Formula & Space group & Case & Method & Calculated band gap Eg [eV] & measured \\
\hline
Rb2Cd2SSe2 & C2/m & - & optB86b-vdW & 1.2 & - \\
ordered MgAs0.5P3.5 & No. 1 & (001) in-plane biaxial strain of -1% & PBEsol0+SOC & 1.6 & - \\
Zr2PtS4Se2 & P3m1 & - & DD-r²SCANH & 1.0 & - \\
chalcopyrite zinc silicon phosphide & - & - & HSE03 & 1.8 & band gap 2.1 eV (chalcopyrite, earlier experiments on single crystals) \\